Relaxed structures from a DFT study of Mn on Si's site in Si3N4 (P31c)

They can include metastable forms and reference structures, such as a clean host or a free molecule. Learned potentials proposed many of the starting structures, and made any amorphous part.

A periodic cell (MnN48Si35, charge -3, atomic moments summing to 3.8 μB), relaxed in r2SCAN with forces of up to 0.29 eV/Å left:
84
Lattice="3.8763 -6.7139 5.6197 -7.7525 0 5.6197 -3.8763 -6.7139 -5.6197" pbc="T T T"
N -3.88 -6.696 -4.035
N -2.701 -8.779 -2.69
N -6.342 -6.708 -2.593
N -2.603 -4.617 -2.604
N -5.072 -9.313 -1.287
N -8.779 -6.393 -1.275
N -1.022 -6.372 -1.265
N -1.145 -2.66 -1.283
Si -3.491 -8.527 -1.152
N -3.884 -6.712 -1.212
Si -5.486 -6.14 -1.177
Si -2.579 -5.611 -1.179
N -5.623 -4.397 -1.204
Mn -1.676 -10.119 -0.182
Si -6.178 -9.591 -0.001
Si -0.235 -7.287 0.009
Si -7.96 -7.246 -0.011
Si -5.243 -3.262 0.02
Si -2.302 -2.899 -0.003
N -6.317 -6.732 0.221
N -2.684 -4.579 0.216
N -2.787 -8.616 0.333
N -8.771 -7 1.512
N -1.679 -2.319 1.525
Si 0.271 -11.694 1.638
N -5.6 -9.02 1.554
Si -10.321 -7.8 1.58
N -1.037 -6.958 1.551
N -5.022 -4.059 1.552
Si -1.619 -0.565 1.633
N -1.155 -10.868 1.694
Si -2.565 -7.768 1.701
Si -5.504 -7.283 1.652
N -3.908 -6.649 1.739
Si -3.562 -4.986 1.66
N -3.86 -11.165 2.517
N -7.736 -4.482 2.488
N 0.029 -4.481 2.554
Si -4.095 -12.847 2.82
Si -2.277 -10.509 2.841
Si -5.218 -10.154 2.817
Si -7.986 -6.167 2.821
Si -0.199 -6.167 2.826
Si -6.173 -3.83 2.81
Si -9.103 -3.459 2.782
Si -1.32 -3.438 2.825
N -6.459 -11.345 3.006
N 1.359 -6.885 3.04
N -6.337 -6.682 3.038
N -2.623 -4.583 3.039
Si 1.596 -3.773 2.955
N -6.53 -2.15 3.011
N -2.654 -8.811 3.083
N 2.548 -4.681 4.02
N -5.025 -9.343 4.348
N -5.555 -4.39 4.34
N -1.034 -6.399 4.363
Si 2.294 -6.258 4.371
Si -7.413 -1.759 4.441
Si -6.476 -12.304 4.456
Si -3.576 -8.411 4.475
N -3.884 -6.704 4.493
Si -5.519 -6.127 4.473
Si -2.564 -5.576 4.469
N -7.706 -8.875 5.236
N -0.005 -8.953 5.317
N -3.87 -2.218 5.288
Si -6.251 -9.596 5.592
Si -0.214 -7.259 5.622
Si -5.207 -3.264 5.63
N -6.528 -11.301 5.843
N 1.436 -6.759 5.809
N -2.695 -4.565 5.849
N -6.484 -2.121 5.807
N -2.633 -8.803 5.861
N -6.338 -6.668 5.871
N -5.532 -9.051 7.121
N -5.042 -4.033 7.148
Si -5.529 -7.321 7.25
N -1.023 -7.003 7.158
Si -2.565 -7.809 7.275
N -3.898 -6.703 7.288
Si -3.616 -4.978 7.301
N -3.828 -6.816 10.068

A periodic cell (MnN48Si35, charge -1, net moment 4 μB), relaxed in HSE06 with forces of up to 0.14 eV/Å left:
84
Lattice="3.8763 -6.7139 5.6197 -7.7525 0 5.6197 -3.8763 -6.7139 -5.6197" pbc="T T T"
N -3.86 -6.74 -3.979
N -2.676 -8.875 -2.602
N -6.346 -6.702 -2.579
N -2.603 -4.605 -2.596
N -1.633 -11.263 -1.46
N -5.022 -9.33 -1.277
N -8.796 -6.396 -1.262
N -1.031 -6.37 -1.268
N -1.155 -2.632 -1.274
Si -3.549 -8.394 -1.168
N -3.891 -6.685 -1.191
Si -5.519 -6.122 -1.161
Si -2.567 -5.575 -1.165
N -5.628 -4.393 -1.204
Mn -1.308 -10.022 -0.053
Si -6.168 -9.593 0
Si -7.975 -7.261 0.002
Si -0.225 -7.231 0.004
Si -5.236 -3.264 0.026
Si -2.307 -2.881 0.007
N -2.656 -8.71 0.222
N -6.33 -6.744 0.226
N -2.682 -4.565 0.225
N -5.571 -9.02 1.542
N -8.776 -7.025 1.537
N -1.037 -7.001 1.537
N -1.682 -2.311 1.536
Si -10.305 -7.855 1.644
Si -2.566 -7.82 1.646
N -5.026 -4.075 1.551
Si -1.627 -0.567 1.647
Si 0.284 -11.738 1.673
N -1.18 -10.93 1.688
Si -5.507 -7.283 1.655
N -3.889 -6.687 1.681
Si -3.562 -5 1.658
N -3.885 -11.183 2.523
N -7.745 -4.475 2.487
N -0.004 -4.496 2.477
Si -4.105 -12.865 2.826
Si -5.227 -10.151 2.817
Si -7.983 -6.157 2.819
Si -0.219 -6.181 2.815
Si 1.577 -3.857 2.776
Si -6.181 -3.823 2.805
Si -9.096 -3.442 2.803
Si -1.329 -3.44 2.811
Si -2.306 -10.543 2.853
N -6.504 -11.316 3.025
N -2.67 -8.841 3.038
N 1.375 -6.82 3.025
N -6.336 -6.677 3.035
N -2.618 -4.591 3.036
N -6.548 -2.14 3.025
N -5.018 -9.341 4.349
N -5.554 -4.394 4.324
N -1.03 -6.406 4.351
Si 2.241 -6.204 4.4
Si -6.468 -12.302 4.458
Si -3.559 -8.409 4.456
N -3.875 -6.705 4.47
Si -5.506 -6.126 4.459
Si -2.556 -5.583 4.46
Si -7.429 -1.722 4.457
N -7.678 -8.843 5.204
N -0.007 -8.951 5.324
N -3.862 -2.227 5.292
Si -6.193 -9.585 5.606
Si -0.225 -7.264 5.63
Si -5.204 -3.269 5.593
N -6.606 -11.268 5.834
N -2.627 -8.804 5.848
N 1.426 -6.762 5.826
N -2.666 -4.566 5.842
N -6.483 -2.123 5.83
N -6.33 -6.678 5.857
N -5.544 -9.04 7.133
N -5.034 -4.083 7.106
N -1.033 -7.007 7.163
Si -2.567 -7.821 7.272
Si -5.519 -7.307 7.25
N -3.889 -6.705 7.279
Si -3.575 -5.001 7.265
N -3.871 -6.753 10.075

A periodic cell (MnN48Si35, charge -2, net moment 5 μB), relaxed in HSE06 with forces of up to 0.11 eV/Å left:
84
Lattice="3.8763 -6.7139 5.6197 -7.7525 0 5.6197 -3.8763 -6.7139 -5.6197" pbc="T T T"
N -3.851 -6.742 -3.989
N -2.704 -8.879 -2.61
N -6.348 -6.702 -2.579
N -2.565 -4.619 -2.59
N -5.051 -9.326 -1.298
N -8.794 -6.403 -1.268
N -1.024 -6.383 -1.26
N -1.147 -2.636 -1.275
Si -3.578 -8.387 -1.167
N -3.9 -6.664 -1.214
Si -5.522 -6.108 -1.163
Si -2.555 -5.584 -1.16
N -5.662 -4.384 -1.179
Mn -1.39 -10.082 -0.02
Si -6.17 -9.59 -0.002
Si -7.974 -7.259 0.002
Si -0.198 -7.268 0.002
Si -5.24 -3.254 0.029
Si -2.305 -2.877 0.002
N -2.797 -8.697 0.243
N -6.33 -6.743 0.226
N -2.682 -4.561 0.224
N -5.591 -9.021 1.549
N -8.768 -7.034 1.544
N -1.05 -7.005 1.524
N -1.687 -2.302 1.529
Si -10.304 -7.859 1.645
Si -2.586 -7.82 1.624
N -5.018 -4.056 1.554
Si -1.621 -0.554 1.643
Si 0.309 -11.736 1.679
Si -5.507 -7.283 1.658
N -3.901 -6.668 1.7
Si -3.563 -4.994 1.658
N -1.136 -10.943 1.767
N -0.021 -4.501 2.447
N -3.876 -11.182 2.513
N -7.728 -4.481 2.492
Si -4.103 -12.859 2.822
Si -5.217 -10.15 2.822
Si -7.981 -6.162 2.831
Si -0.223 -6.192 2.796
Si 1.561 -3.861 2.767
Si -6.172 -3.821 2.807
Si -9.078 -3.445 2.796
Si -1.334 -3.44 2.798
Si -2.295 -10.531 2.859
N -6.494 -11.319 3.027
N -2.664 -8.827 3.039
N 1.354 -6.87 3.022
N -6.331 -6.676 3.042
N -2.625 -4.586 3.037
N -6.544 -2.138 3.024
N 2.22 -4.591 4.098
N -1.03 -6.398 4.347
N -5.542 -4.389 4.321
N -4.992 -9.358 4.353
Si 2.231 -6.212 4.376
Si -6.468 -12.3 4.467
Si -3.555 -8.408 4.453
N -3.873 -6.703 4.477
Si -5.505 -6.123 4.469
Si -2.557 -5.579 4.46
Si -7.428 -1.718 4.456
N -7.613 -8.835 5.212
N -0.007 -8.948 5.318
N -3.862 -2.222 5.285
Si -6.193 -9.594 5.606
Si -0.222 -7.259 5.623
Si -5.199 -3.262 5.588
N 1.428 -6.76 5.822
N -2.669 -4.563 5.845
N -6.48 -2.12 5.824
N -6.543 -11.296 5.856
N -2.621 -8.788 5.852
N -6.321 -6.631 5.88
N -5.502 -9.045 7.128
N -5.032 -4.066 7.098
Si -5.519 -7.313 7.247
N -1.031 -7.003 7.158
Si -2.568 -7.81 7.275
N -3.89 -6.696 7.286
Si -3.582 -4.99 7.276
N -3.872 -6.756 10.072

A periodic cell (MnN48Si35, charge +3), relaxed in HSE06 with forces of up to 0.23 eV/Å left:
84
Lattice="3.8763 -6.7139 5.6197 -7.7525 0 5.6197 -3.8763 -6.7139 -5.6197" pbc="T T T"
N -3.886 -6.712 -3.973
N -2.668 -8.847 -2.61
N -6.326 -6.673 -2.591
N -2.634 -4.594 -2.596
N -1.706 -11.121 -1.288
N -5.021 -9.347 -1.268
N -8.784 -6.399 -1.27
N -1.038 -6.408 -1.288
N -5.56 -4.407 -1.267
N -1.169 -2.612 -1.274
Si -3.573 -8.433 -1.214
Si -5.52 -6.136 -1.153
Si -2.555 -5.577 -1.163
N -3.866 -6.728 -1.144
Mn -1.284 -10.004 0.006
Si -6.183 -9.597 0.002
Si -7.977 -7.264 0.001
Si -0.221 -7.177 0.006
Si -5.217 -3.275 0.009
Si -2.309 -2.885 0.004
N -2.555 -8.858 0.213
N -6.327 -6.745 0.224
N -2.673 -4.576 0.218
N -1.182 -10.803 1.55
N -5.541 -9.032 1.526
N -8.791 -7 1.525
N -1.023 -7.011 1.534
N -5.041 -4.103 1.532
N -1.689 -2.32 1.537
Si 0.339 -11.738 1.647
Si -10.299 -7.831 1.626
Si -5.521 -7.308 1.647
Si -3.565 -4.992 1.645
Si -2.529 -7.822 1.701
N -3.866 -6.725 1.653
Si -1.648 -0.596 1.653
N -3.893 -11.199 2.504
N -7.759 -4.474 2.504
N 0.001 -4.479 2.507
Si -4.107 -12.884 2.816
Si -5.238 -10.158 2.802
Si -7.974 -6.156 2.795
Si -0.224 -6.161 2.829
Si -6.184 -3.829 2.806
Si 1.56 -3.811 2.755
Si -9.095 -3.432 2.821
Si -1.358 -3.441 2.811
Si -2.357 -10.555 2.863
N -6.518 -11.312 3.024
N -2.675 -8.861 3.038
N -6.331 -6.69 3.029
N 1.421 -6.688 3.024
N -2.625 -4.608 3.028
N -6.56 -2.143 3.022
N -5.044 -9.335 4.338
N -1.032 -6.417 4.344
N -5.559 -4.394 4.335
Si -6.43 -12.306 4.435
Si -5.513 -6.113 4.444
Si -3.57 -8.426 4.472
N -3.877 -6.715 4.457
Si 2.235 -6.184 4.455
Si -2.546 -5.582 4.457
Si -7.44 -1.725 4.45
N 0 -8.952 5.311
N -7.741 -8.897 5.32
N -3.871 -2.23 5.31
Si -6.146 -9.604 5.626
Si -0.234 -7.275 5.626
Si -5.213 -3.268 5.604
N -6.632 -11.263 5.802
N -2.623 -8.826 5.839
N -6.324 -6.726 5.838
N 1.418 -6.737 5.843
N -2.676 -4.571 5.834
N -6.499 -2.11 5.832
N -5.036 -4.096 7.14
N -5.576 -9.029 7.151
N -1.029 -7.018 7.156
Si -2.544 -7.844 7.267
Si -5.511 -7.297 7.262
N -3.875 -6.716 7.262
Si -3.563 -5.001 7.252
N -3.875 -6.719 10.074

A periodic cell (MnN48Si35, charge +3), relaxed in HSE06 with forces of up to 0.15 eV/Å left:
84
Lattice="3.8763 -6.7139 5.6197 -7.7525 0 5.6197 -3.8763 -6.7139 -5.6197" pbc="T T T"
N -3.885 -6.716 -3.892
N -2.662 -8.863 -2.597
N -6.339 -6.678 -2.58
N -2.616 -4.597 -2.588
N -1.698 -11.154 -1.337
N -5.026 -9.353 -1.274
N -8.795 -6.378 -1.267
N -1.018 -6.394 -1.287
N -5.569 -4.396 -1.268
N -1.159 -2.618 -1.278
Si -3.536 -8.506 -1.161
Si -2.511 -5.555 -1.156
N -3.867 -6.732 -1.118
Si -5.562 -6.115 -1.15
Mn -1.201 -10.071 -0.014
Si -6.188 -9.59 -0.007
Si -7.996 -7.263 -0.003
Si -0.238 -7.191 0.014
Si -5.21 -3.272 0.007
Si -2.303 -2.871 0.001
N -2.558 -8.863 0.218
N -6.347 -6.739 0.224
N -2.665 -4.564 0.216
N -5.565 -9.025 1.525
N -8.788 -7.002 1.532
N -1.027 -7.018 1.539
N -3.865 -6.728 1.547
N -5.029 -4.1 1.529
N -1.694 -2.318 1.541
N -1.164 -10.797 1.6
Si -2.522 -7.865 1.646
Si -5.529 -7.307 1.634
Si -3.557 -4.99 1.634
Si 0.317 -11.729 1.684
Si -10.295 -7.84 1.654
Si -1.655 -0.598 1.666
N -3.889 -11.186 2.499
N -7.748 -4.473 2.486
N -0.014 -4.482 2.484
Si -4.11 -12.866 2.817
Si -5.229 -10.146 2.796
Si -7.961 -6.152 2.795
Si -0.243 -6.155 2.821
Si -6.175 -3.835 2.8
Si 1.547 -3.83 2.76
Si -1.359 -3.45 2.806
Si -9.083 -3.438 2.818
Si -2.353 -10.524 2.852
N -6.518 -11.299 3.02
N -2.687 -8.835 3.043
N -6.312 -6.683 3.027
N 1.399 -6.71 3.024
N -2.631 -4.627 3.029
N -6.548 -2.146 3.026
N -5.034 -9.344 4.343
N -5.569 -4.391 4.337
Si -6.445 -12.297 4.425
N -1.027 -6.405 4.353
Si 2.223 -6.178 4.44
Si -7.435 -1.731 4.449
Si -3.564 -8.426 4.478
N -3.88 -6.71 4.534
Si -5.521 -6.109 4.46
Si -2.541 -5.58 4.472
N -7.716 -8.887 5.293
N 0.003 -8.946 5.309
N -3.878 -2.226 5.299
Si -6.147 -9.602 5.618
Si -0.219 -7.266 5.623
Si -5.225 -3.256 5.598
N -6.701 -11.256 5.797
N -2.621 -8.83 5.847
N -6.336 -6.724 5.844
N 1.436 -6.744 5.845
N -2.675 -4.564 5.842
N -6.503 -2.09 5.838
N -5.574 -9.04 7.149
N -5.051 -4.091 7.126
N -1.021 -7.013 7.157
Si -2.506 -7.867 7.271
Si -5.562 -7.319 7.264
N -3.881 -6.714 7.272
Si -3.57 -4.949 7.255
N -3.881 -6.726 9.997

A periodic cell (MnN48Si35, charge -3, net moment 4 μB), relaxed in HSE06 with forces of up to 0.13 eV/Å left:
84
Lattice="3.8763 -6.7139 5.6197 -7.7525 0 5.6197 -3.8763 -6.7139 -5.6197" pbc="T T T"
N -3.876 -6.7 -4.035
N -2.699 -8.784 -2.694
N -6.347 -6.7 -2.593
N -2.591 -4.625 -2.604
N -5.072 -9.311 -1.287
N -8.787 -6.393 -1.278
N -1.026 -6.379 -1.26
N -1.149 -2.657 -1.286
Si -3.491 -8.528 -1.155
N -3.885 -6.719 -1.218
Si -5.483 -6.139 -1.178
Si -2.581 -5.614 -1.176
N -5.631 -4.399 -1.197
Mn -1.663 -10.13 -0.165
Si -6.179 -9.587 0
Si -0.234 -7.293 0.013
Si -7.964 -7.247 -0.015
Si -5.238 -3.264 0.019
Si -2.301 -2.892 0.001
N -6.317 -6.742 0.217
N -2.685 -4.572 0.214
N -2.785 -8.621 0.324
N -8.765 -6.997 1.512
N -1.676 -2.313 1.528
Si 0.275 -11.697 1.642
N -5.592 -9.019 1.552
Si -10.314 -7.799 1.577
N -1.038 -6.958 1.554
N -5.019 -4.06 1.55
Si -1.621 -0.559 1.634
N -1.157 -10.884 1.703
Si -2.564 -7.775 1.695
Si -5.5 -7.281 1.653
N -3.903 -6.65 1.741
Si -3.558 -4.987 1.659
N -3.859 -11.163 2.519
N -7.735 -4.483 2.49
N 0.029 -4.48 2.556
Si -4.101 -12.843 2.819
Si -2.274 -10.513 2.847
Si -5.212 -10.146 2.823
Si -7.988 -6.164 2.828
Si -0.2 -6.166 2.829
Si -6.173 -3.835 2.805
Si -9.099 -3.459 2.78
Si -1.318 -3.436 2.825
Si 1.593 -3.779 2.949
N -6.453 -11.339 3.004
N 1.356 -6.889 3.038
N -6.337 -6.675 3.036
N -2.618 -4.584 3.038
N -6.535 -2.156 3.005
N -2.656 -8.815 3.081
N 2.531 -4.679 4.019
N -5.552 -4.389 4.333
N -5.024 -9.34 4.356
N -1.039 -6.398 4.363
Si 2.291 -6.258 4.365
Si -7.412 -1.762 4.438
Si -6.483 -12.301 4.453
Si -3.574 -8.409 4.474
N -3.883 -6.7 4.494
Si -5.519 -6.125 4.474
Si -2.567 -5.571 4.472
N -7.704 -8.874 5.24
N -0.004 -8.952 5.324
N -3.869 -2.216 5.289
Si -6.255 -9.594 5.597
Si -0.218 -7.26 5.621
Si -5.201 -3.267 5.623
N -6.535 -11.301 5.841
N 1.434 -6.764 5.806
N -6.475 -2.12 5.803
N -2.624 -8.799 5.858
N -6.34 -6.662 5.872
N -2.699 -4.559 5.855
N -5.527 -9.05 7.12
N -5.05 -4.032 7.142
Si -5.531 -7.319 7.247
N -1.027 -7.001 7.157
Si -2.57 -7.807 7.274
N -3.9 -6.699 7.29
Si -3.623 -4.974 7.305
N -3.831 -6.818 10.068

A periodic cell (MnN48Si35, charge +3, net moment 2 μB), relaxed in DD-RSH-CAM with forces of up to 0.13 eV/Å left:
84
Lattice="3.8763 -6.7139 5.6197 -7.7525 0 5.6197 -3.8763 -6.7139 -5.6197" pbc="T T T"
N -3.882 -6.722 -3.923
N -2.681 -8.86 -2.603
N -6.322 -6.662 -2.584
N -2.611 -4.618 -2.591
N -1.699 -11.179 -1.377
N -5.031 -9.354 -1.273
N -8.799 -6.383 -1.265
N -1.013 -6.391 -1.282
N -5.577 -4.39 -1.252
N -1.165 -2.614 -1.276
Si -3.539 -8.506 -1.155
N -3.867 -6.731 -1.063
Si -5.56 -6.109 -1.139
Si -2.511 -5.557 -1.145
Mn -1.182 -10.094 -0.015
Si -6.189 -9.593 -0.004
Si -8 -7.265 0.005
Si -0.23 -7.172 0.02
Si -5.214 -3.264 0.015
Si -2.305 -2.866 0.01
N -2.554 -8.85 0.213
N -6.352 -6.743 0.223
N -2.669 -4.558 0.217
N -5.562 -9.029 1.527
N -8.791 -7.002 1.537
N -1.023 -7.018 1.541
N -3.867 -6.726 1.523
N -5.036 -4.099 1.532
N -1.694 -2.316 1.546
N -1.168 -10.827 1.629
Si -2.518 -7.87 1.637
Si -10.301 -7.84 1.646
Si -5.537 -7.31 1.629
Si -3.559 -4.98 1.632
Si 0.317 -11.747 1.683
Si -1.644 -0.595 1.661
N -3.891 -11.188 2.519
N -7.752 -4.471 2.498
N -0.017 -4.485 2.483
Si -4.1 -12.867 2.826
Si -5.225 -10.145 2.803
Si -7.963 -6.15 2.796
Si -0.245 -6.153 2.832
Si -6.179 -3.839 2.805
Si 1.539 -3.828 2.757
Si -1.357 -3.453 2.806
Si -9.089 -3.446 2.829
Si -2.356 -10.527 2.865
N -6.517 -11.292 3.021
N -2.695 -8.835 3.035
N -6.309 -6.674 3.021
N 1.389 -6.721 3.023
N -2.626 -4.635 3.022
N -6.55 -2.152 3.022
N -5.027 -9.34 4.348
N -5.566 -4.391 4.337
Si -6.451 -12.298 4.417
N -1.03 -6.406 4.36
Si 2.22 -6.185 4.43
Si -7.435 -1.732 4.442
Si -3.559 -8.413 4.472
N -3.88 -6.708 4.513
Si -5.512 -6.108 4.452
Si -2.546 -5.582 4.467
N -7.688 -8.86 5.256
N 0 -8.947 5.323
N -3.876 -2.225 5.308
Si -6.134 -9.607 5.62
Si -0.214 -7.267 5.625
Si -5.225 -3.252 5.593
N -6.721 -11.249 5.789
N -2.616 -8.809 5.843
N 1.443 -6.76 5.836
N -6.323 -6.725 5.84
N -2.69 -4.564 5.836
N -6.496 -2.081 5.825
N -5.058 -4.081 7.121
N -5.578 -9.049 7.153
N -1.011 -7.01 7.163
Si -2.488 -7.872 7.278
Si -5.578 -7.329 7.268
N -3.882 -6.712 7.304
Si -3.576 -4.925 7.26
N -3.882 -6.731 9.952

A periodic cell (MnN48Si35, charge +1, net moment 2 μB), relaxed in DD-RSH-CAM with forces of up to 0.10 eV/Å left:
84
Lattice="3.8763 -6.7139 5.6197 -7.7525 0 5.6197 -3.8763 -6.7139 -5.6197" pbc="T T T"
N -3.88 -6.721 -3.978
N -2.674 -8.865 -2.613
N -6.332 -6.669 -2.596
N -2.61 -4.608 -2.603
N -1.702 -11.181 -1.366
N -5.023 -9.341 -1.269
N -8.794 -6.389 -1.258
N -1.03 -6.386 -1.277
N -5.572 -4.405 -1.252
N -1.164 -2.615 -1.267
Si -3.547 -8.43 -1.183
N -3.869 -6.726 -1.168
Si -5.505 -6.144 -1.163
Si -2.569 -5.587 -1.165
Mn -1.215 -10.064 -0.019
Si -6.179 -9.595 0.004
Si -7.978 -7.262 0.008
Si -0.237 -7.166 0.024
Si -5.222 -3.273 0.019
Si -2.311 -2.885 0.012
N -2.568 -8.81 0.207
N -6.328 -6.753 0.213
N -2.689 -4.572 0.211
N -5.559 -9.026 1.537
N -8.791 -7 1.534
N -1.027 -7.011 1.549
N -5.036 -4.102 1.54
N -1.69 -2.317 1.542
N -1.17 -10.833 1.617
Si -10.309 -7.84 1.633
Si -5.505 -7.292 1.641
N -3.869 -6.725 1.642
Si -3.564 -5.018 1.644
Si -1.639 -0.588 1.648
Si 0.327 -11.755 1.666
Si -2.549 -7.84 1.657
N -3.891 -11.189 2.528
N -7.753 -4.47 2.51
N -0.016 -4.484 2.493
Si -4.108 -12.874 2.825
Si -5.238 -10.154 2.807
Si -7.973 -6.151 2.807
Si -0.233 -6.157 2.834
Si -6.18 -3.825 2.808
Si 1.547 -3.833 2.756
Si -9.089 -3.435 2.83
Si -1.352 -3.443 2.816
Si -2.349 -10.537 2.871
N -6.514 -11.314 3.017
N -2.683 -8.851 3.036
N -6.329 -6.676 3.021
N 1.406 -6.707 3.014
N -2.619 -4.612 3.021
N -6.566 -2.144 3.019
N -5.03 -9.334 4.344
N -5.562 -4.392 4.335
Si -6.461 -12.31 4.43
N -1.033 -6.41 4.357
Si 2.237 -6.198 4.438
Si -5.501 -6.121 4.44
Si -3.556 -8.399 4.463
N -3.879 -6.708 4.456
Si -2.561 -5.586 4.454
Si -7.434 -1.712 4.454
N -0.004 -8.952 5.335
N -7.69 -8.856 5.273
N -3.871 -2.228 5.321
Si -6.127 -9.592 5.631
Si -0.232 -7.27 5.636
Si -5.212 -3.269 5.607
N -6.68 -11.239 5.796
N -2.619 -8.815 5.838
N 1.421 -6.758 5.834
N -6.329 -6.725 5.831
N -2.684 -4.566 5.829
N -6.487 -2.107 5.827
N -5.045 -4.102 7.127
N -5.564 -9.03 7.159
N -1.033 -7.013 7.166
Si -3.571 -5.01 7.249
Si -2.562 -7.832 7.267
Si -5.505 -7.287 7.255
N -3.881 -6.712 7.265
N -3.881 -6.729 10.073

A periodic cell (MnN48Si35, net moment 3 μB), relaxed in DD-RSH-CAM with forces of up to 0.25 eV/Å left:
84
Lattice="3.8763 -6.7139 5.6197 -7.7525 0 5.6197 -3.8763 -6.7139 -5.6197" pbc="T T T"
N -3.867 -6.741 -3.979
N -2.669 -8.879 -2.599
N -6.341 -6.69 -2.59
N -2.616 -4.606 -2.608
N -1.703 -11.24 -1.357
N -5.02 -9.334 -1.269
N -8.795 -6.398 -1.26
N -1.028 -6.369 -1.274
N -5.589 -4.398 -1.253
N -1.162 -2.626 -1.269
Si -3.545 -8.405 -1.171
N -3.884 -6.702 -1.186
Si -5.514 -6.133 -1.167
Si -2.572 -5.579 -1.171
Mn -1.226 -10.016 -0.06
Si -6.174 -9.594 0.004
Si -7.978 -7.264 0.009
Si -0.225 -7.164 0.027
Si -5.23 -3.273 0.01
Si -2.311 -2.883 0.013
N -2.586 -8.727 0.202
N -6.331 -6.748 0.216
N -2.691 -4.567 0.212
N -5.563 -9.026 1.54
N -8.782 -7.014 1.541
N -5.04 -4.09 1.538
N -1.684 -2.321 1.545
N -1.189 -10.907 1.606
Si -10.304 -7.854 1.643
Si -2.556 -7.815 1.642
Si -5.505 -7.289 1.644
N -1.033 -6.985 1.551
Si -3.567 -5.005 1.646
Si -1.632 -0.585 1.649
Si 0.295 -11.753 1.659
N -3.883 -6.701 1.656
N -3.89 -11.192 2.524
N -7.751 -4.471 2.501
N -0.01 -4.489 2.499
Si -4.107 -12.874 2.825
Si -2.324 -10.548 2.829
Si -5.228 -10.156 2.812
Si -0.223 -6.165 2.835
Si -7.975 -6.15 2.813
Si 1.56 -3.858 2.794
Si -6.182 -3.825 2.809
Si -9.096 -3.44 2.816
Si -1.343 -3.446 2.821
N -6.509 -11.315 3.02
N -2.678 -8.851 3.016
N 1.392 -6.765 3.016
N -6.331 -6.676 3.027
N -2.622 -4.604 3.027
N -6.561 -2.144 3.017
N -5.029 -9.333 4.343
N -5.554 -4.388 4.333
Si -6.463 -12.308 4.442
Si -3.554 -8.408 4.444
N -1.032 -6.411 4.36
Si 2.232 -6.216 4.425
Si -5.499 -6.118 4.448
N -3.875 -6.71 4.457
Si -2.56 -5.586 4.456
Si -7.433 -1.719 4.453
N -0.007 -8.956 5.33
N -7.681 -8.821 5.302
N -3.869 -2.231 5.321
Si -6.152 -9.584 5.625
Si -0.23 -7.276 5.636
Si -5.21 -3.272 5.614
N -6.646 -11.248 5.806
N -2.621 -8.812 5.831
N 1.423 -6.783 5.831
N -6.321 -6.678 5.849
N -2.683 -4.565 5.834
N -6.486 -2.116 5.829
N -5.547 -9.03 7.148
N -5.042 -4.097 7.137
N -1.034 -7.016 7.165
Si -2.565 -7.832 7.263
Si -5.508 -7.29 7.252
N -3.88 -6.711 7.267
Si -3.572 -5.009 7.258
N -3.876 -6.742 10.072

A periodic cell (MnN48Si35, charge -1, net moment 4 μB), relaxed in DD-RSH-CAM with forces of up to 0.10 eV/Å left:
84
Lattice="3.8763 -6.7139 5.6197 -7.7525 0 5.6197 -3.8763 -6.7139 -5.6197" pbc="T T T"
N -3.86 -6.74 -3.981
N -2.687 -8.881 -2.61
N -6.343 -6.691 -2.585
N -2.584 -4.618 -2.6
N -1.657 -11.274 -1.474
N -5.028 -9.331 -1.278
N -8.795 -6.4 -1.258
N -1.027 -6.372 -1.268
N -1.157 -2.632 -1.272
Si -3.557 -8.39 -1.174
N -3.891 -6.682 -1.197
Si -5.518 -6.121 -1.163
Si -2.564 -5.577 -1.164
N -5.628 -4.394 -1.199
Mn -1.294 -10.015 -0.063
Si -6.169 -9.591 0.003
Si -7.978 -7.264 0.01
Si -0.22 -7.219 0.011
Si -5.235 -3.265 0.029
Si -2.308 -2.878 0.011
N -2.653 -8.694 0.206
N -6.33 -6.755 0.218
N -2.691 -4.562 0.219
N -5.567 -9.024 1.545
N -8.777 -7.024 1.545
N -1.042 -6.997 1.537
N -1.685 -2.313 1.541
Si -10.307 -7.856 1.64
Si -2.571 -7.817 1.636
N -5.03 -4.075 1.553
Si -1.626 -0.568 1.643
Si 0.288 -11.739 1.68
N -1.165 -10.927 1.711
Si -5.508 -7.286 1.65
N -3.893 -6.687 1.673
Si -3.566 -5.001 1.654
N -3.881 -11.186 2.539
N -7.742 -4.473 2.505
N -0.013 -4.5 2.481
Si -4.106 -12.865 2.829
Si -5.22 -10.153 2.824
Si -7.979 -6.153 2.822
Si -0.228 -6.182 2.817
Si 1.564 -3.865 2.767
Si -6.18 -3.825 2.811
Si -9.091 -3.442 2.807
Si -1.334 -3.444 2.812
Si -2.302 -10.544 2.86
N -6.497 -11.322 3.018
N -2.682 -8.842 3.027
N 1.369 -6.813 3.013
N -6.331 -6.67 3.03
N -2.619 -4.598 3.03
N -6.559 -2.144 3.018
N -5.552 -4.389 4.329
N -5.018 -9.338 4.353
N -1.03 -6.407 4.357
Si 2.235 -6.209 4.389
Si -6.469 -12.305 4.453
Si -3.555 -8.407 4.452
N -3.875 -6.705 4.465
Si -5.503 -6.121 4.455
Si -2.557 -5.584 4.456
Si -7.433 -1.717 4.453
N -0.008 -8.953 5.339
N -7.662 -8.833 5.253
N -3.863 -2.228 5.311
Si -6.182 -9.588 5.617
Si -0.223 -7.268 5.633
Si -5.204 -3.266 5.599
N -6.624 -11.267 5.824
N -2.617 -8.796 5.843
N 1.43 -6.773 5.818
N -2.677 -4.563 5.834
N -6.479 -2.114 5.82
N -6.32 -6.684 5.851
N -5.532 -9.039 7.137
N -5.037 -4.089 7.106
Si -5.515 -7.305 7.25
N -1.032 -7.008 7.165
Si -2.566 -7.82 7.27
N -3.887 -6.705 7.274
Si -3.574 -5.002 7.262
N -3.874 -6.751 10.066
